Computed values

When wolframite-type InVO4 (+1.6% (001) biaxial strain) is calculated with GGA-PBEsol, the volume is 11.2 Å³/atom. Measurements on unstrained InVO4 (Cmcm) find a volume of 13.53 Å³/atom (diffraction).
We ran r2SCAN+rVV10 on FeCo3Ge [Cmcm] (at p = 2 GPa) and found that its volume is 11.2 Å³/atom.
When LaNi7O12 [Im-3] is calculated with r²SCAN, the volume is 9.4 Å³/atom.
When Co6Sn5Al [Cmmm] (magnetic ordering: ferromagnetic) is calculated with GGA-PBEsol, the volume is 14.3 Å³/atom.